DFT results

Calculations on Ga/Sb co-substituted anatase TiO2 with 4 Ga and 4 Sb on the Ti sublattice per 8 f.u. (space group P2/c, lowest-energy configuration sampled, fully relaxed at zero pressure, a ≤ b in the parent anatase frame) with DFT (LDA) (remark: not checked against measurements) yield an a of 3.859 angstrom, a b-axis length of 3.859 angstrom, a c-axis length of 9.593 angstrom, a volume per formula unit of 35.72 Å³ and a greatest deviation of any interaxial angle from 90° of 0.1 degrees.
Calculations on rock salt GaN with Sc on 16.7% of the cation sites (stress-free, one quasi-random Ga40Sc8N48 cell) with DFT (LDA) yield a lattice constant a of 4.231 angstrom.
With DFT (LDA), we obtain for rock salt AlN with Ca on 25% of the cation sites and V on 12.5% of the cation sites (stress-free, one quasi-random Al30Ca12V6N48 cell) (remark: not checked against measurements) a lattice constant a of 4.283 angstrom.
With DFT-PBEsol, we obtain for γ-molybdenum monocarbide an a of 2.892 angstrom and a c-axis length of 2.805 angstrom. Experimentally, it has a = 2.893 Å (simple hexagonal).
With DFT (r2SCAN), we obtain for Pca2_1 ZrO2:(Al,Gd) with 3.12% Al and 3.12% Gd on the cation sublattice and 1.56% charge-compensating V_O on the O sublattice (fully relaxed Zr30AlGdO63 supercell, one special quasi-random structure) (remark: not checked against measurements) a lattice constant a of 5.296 angstrom, a b-axis lattice constant of 5.083 angstrom and a unit-cell parameter c of 5.117 angstrom.
Calculations on Al0.67Sc0.33N, layered hexagonal, buckling suppressed by constraint, Ga dopant on 8.33% of cation sites (εxx = εyy = +3% referred to the wurtzite phase's (0001) plane, one SQS realization, Al28Sc16Ga4N48) with DFT (r2SCAN) (remark: not checked against measurements) yield a lattice constant a of 3.367 angstrom and a unit-cell parameter c of 4.404 angstrom.
With r2SCAN+rVV10, we obtain for a 180° domain wall of (010) orientation in Hf0.964La0.018Ta0.018O2 in its polar orthorhombic Pca2_1 structure (tetragonal pattern flipped at the wall, polar layers unshifted, local structure as in the Pbca phase, one random solid-solution snapshot, N = 168 sites) a monodomain lattice parameter a of 5.238 angstrom, a lattice constant b (of a single domain) of 5.031 Å and a single-domain lattice parameter c of 5.053 angstrom.
With DFT-PBEsol, we obtain for ZnO in the flat-layer P6_3/mmc-type hexagonal structure (planarity imposed), with Li on 8.33% and In on 8.33% of cation sites (fully relaxed Zn40Li4In4O48 supercell, one special quasi-random structure) (remark: not checked against measurements) a lattice constant a of 3.435 angstrom and a unit-cell parameter c of 4.503 angstrom.
Calculations on the niobium palladium silicide NbPdSi (Pnma) (lattice parameters b < a < c) with DFT (r2SCAN) yield an a of 6.462 angstrom, a cell length b of 3.753 angstrom and a c-axis length of 7.452 angstrom. In the lab, it shows a = 6.43, b = 3.767, c = 7.444 Å (Guinier powder X-ray diffraction, on the paper's own axes).
Calculations on Sr/Si co-substituted wurtzite AlN with cation-site fractions of 4.17% Sr and 4.17% Si (fully relaxed Al44Sr2Si2N48 supercell, one special quasi-random structure) with DFT (r2SCAN) (remark: not checked against measurements) yield a lattice constant a of 3.133 angstrom and a unit-cell parameter c of 5.025 angstrom.
With r2SCAN+rVV10, we obtain for ZrO2 (polar orthorhombic, No. 29) doped with Si and Ce on 6.25% and 6.25% of the cation sites respectively (fully relaxed Zr28Si2Ce2O64 supercell, one special quasi-random structure) (remark: not checked against measurements) a lattice constant a of 5.289 angstrom, a b-axis lattice constant of 5.071 angstrom and a unit-cell parameter c of 5.083 angstrom.
Calculations on Heusler Pd2ZrAl with DFT (r2SCAN) (remark: the lattice has imaginary phonons at 295 K in one or more functionals) yield an a of 6.423 angstrom. Experimentally, Pd2ZrAl (Fm-3m) has a = 6.39 Å (L2_1, polycrystal, powder XRD Rietveld).
Calculations on Ba3Al5 intermetallic (P6_3/mmc) with DFT (r2SCAN) yield an a of 6.038 angstrom and a c-axis length of 14.862 angstrom.
With r2SCAN+rVV10, we obtain for zincblende Al0.75Sc0.25N containing substitutional Be (4.17 at.%, cation basis) and O (4.17 at.%, anion basis) (fully relaxed Al34Sc12Be2N46O2 supercell, one special quasi-random structure) (remark: not checked against measurements) a lattice constant a of 4.478 angstrom.
Calculations on wurtzite ZnO doped with 66.7% Mg on the cation sites ((0001) film, εxx = εyy = +1%, single SQS cell (Mg32Zn16O48)) with DFT (LDA) (remark: not checked against measurements) yield a lattice constant a of 3.261 angstrom and a unit-cell parameter c of 4.988 angstrom.
Calculations on GaN, layered hexagonal, buckling suppressed by constraint, Sc dopant on 41.7% of cation sites (εxx = εyy = -3% referred to the wurtzite phase's (0001) plane, one SQS realization, Ga28Sc20N48) with r2SCAN+rVV10 (remark: not checked against measurements) yield a lattice constant a of 3.233 angstrom and a unit-cell parameter c of 5.137 angstrom.
Calculations on zinc-blende-type GaN alloyed with Ca and Ti at cation fractions of 25% and 25%, respectively (fully relaxed Ga24Ca12Ti12N48 supercell, one special quasi-random structure) with DFT (r2SCAN) (remark: not checked against measurements) yield a lattice constant a of 4.708 angstrom.
With hybrid DFT (HSE06), we obtain for polar orthorhombic (Pca21) Hf0.5Zr0.5O2 with Eu on 6.25% of the cation sites and compensating vacancies on 1.56% of the O sites (stress-free, one quasi-random Hf15Zr15Eu2O63 cell) (remark: not checked against measurements) a lattice constant a of 5.277 angstrom, a b-axis lattice constant of 5.067 angstrom and a unit-cell parameter c of 5.106 angstrom.
Calculations on a 180° ferroelectric domain wall lying in the (11-20) plane of wurtzite Al0.917Sc0.042Y0.042N ((11-20) armchair IDB, one 240-site random-alloy cell) with r2SCAN+rVV10 yield a monodomain lattice parameter a of 3.151 angstrom and a single-domain lattice parameter c of 5.015 angstrom.
With DFT (r2SCAN), we obtain for polar orthorhombic (Pca21) Hf0.5Zr0.5O2 with La on 3.12% of the cation sites and Ta on 3.12% of the cation sites (stress-free, one quasi-random Hf15Zr15LaTaO64 cell) (remark: not checked against measurements) a lattice constant a of 5.282 angstrom, a b-axis lattice constant of 5.069 angstrom and a unit-cell parameter c of 5.096 angstrom.
With DFT-PBEsol, we obtain for Mg/Si co-substituted wurtzite AlN with cation-site fractions of 4.17% Mg and 4.17% Si (fully relaxed Al44Mg2Si2N48 supercell, one special quasi-random structure) (remark: not checked against measurements) a lattice constant a of 3.115 angstrom and a unit-cell parameter c of 4.987 angstrom.
Calculations on polar orthorhombic (Pca21) HfO2 with Gd on 12.5% of the cation sites and compensating vacancies on 3.12% of the O sites (fully relaxed Hf28Gd4O62 supercell, one special quasi-random structure) with hybrid DFT (HSE06) (remark: not checked against measurements) yield a lattice constant a of 5.272 angstrom, a b-axis lattice constant of 5.082 angstrom and a unit-cell parameter c of 5.135 angstrom.
With DFT (LDA), we obtain for wurtzite AlN doped with 8.33% Sc on the cation sites ((0001) film, εxx = εyy = +2%, single SQS cell (Al44Sc4N48)) (remark: not checked against measurements) a lattice constant a of 3.188 angstrom and a unit-cell parameter c of 4.868 angstrom.
With DFT (r2SCAN), we obtain for La2Rh2Cd intermetallic (P4/mbm) an a of 7.730 angstrom and a c-axis length of 3.903 angstrom.
Calculations on Zr4NiP (P4/mcc) with DFT (r2SCAN) yield an a of 6.453 angstrom and a c-axis length of 5.346 angstrom.
With DFT (r2SCAN), we obtain for wurtzite Al0.67Sc0.33N doped with 16.7% Y on the cation sites (fully relaxed Al24Sc16Y8N48 supercell, one special quasi-random structure) (remark: not checked against measurements) a lattice constant a of 3.404 angstrom and a unit-cell parameter c of 5.038 angstrom.
Calculations on wurtzite GaN doped with 33.3% Gd on the cation sites ((0001) film, εxx = εyy = -2%, single SQS cell (Ga32Gd16N48)) with DFT-PBEsol (remark: not checked against measurements) yield a lattice constant a of 3.337 angstrom and a unit-cell parameter c of 5.460 angstrom.
With DFT-PBEsol, we obtain for rutile TiO2 ((001) film clamped to the lattice of WO2, space group I-4, the ideal rutile cell's axes a ≤ b) (remark: not checked against measurements) an a of 4.890 angstrom, a b-axis length of 4.890 angstrom, a c-axis length of 2.869 angstrom and a volume per formula unit of 34.30 Å³.
Calculations on zb-ZnO:In with In on 4.17% of cation sites and compensating cation vacancies on 2.08% (fully relaxed Zn45In2O48 supercell, one special quasi-random structure) with DFT (r2SCAN) (remark: not checked against measurements) yield a lattice constant a of 4.571 angstrom.
Calculations on zinc blende Al0.67Sc0.33N with Mg on 12.5% of the cation sites and compensating vacancies on 4.17% of the N sites (stress-free, one quasi-random Al26Sc16Mg6N46 cell) with r2SCAN+rVV10 (remark: not checked against measurements) yield a lattice constant a of 4.594 angstrom.
With r2SCAN+rVV10, we obtain for Hf0.5Zr0.5O2 (polar orthorhombic, No. 29) doped with Lu and Ta on 6.25% and 6.25% of the cation sites respectively (fully relaxed Hf14Zr14Lu2Ta2O64 supercell, one special quasi-random structure) (remark: not checked against measurements) a lattice constant a of 5.250 angstrom, a b-axis lattice constant of 5.042 angstrom and a unit-cell parameter c of 5.065 angstrom.
With r2SCAN+rVV10, we obtain for wurtzite GaN doped with 16.7% In on the cation sites ((0001) film, εxx = εyy = 0%, single SQS cell (Ga40In8N48)) (remark: not checked against measurements) a lattice constant a of 3.236 angstrom and a unit-cell parameter c of 5.260 angstrom.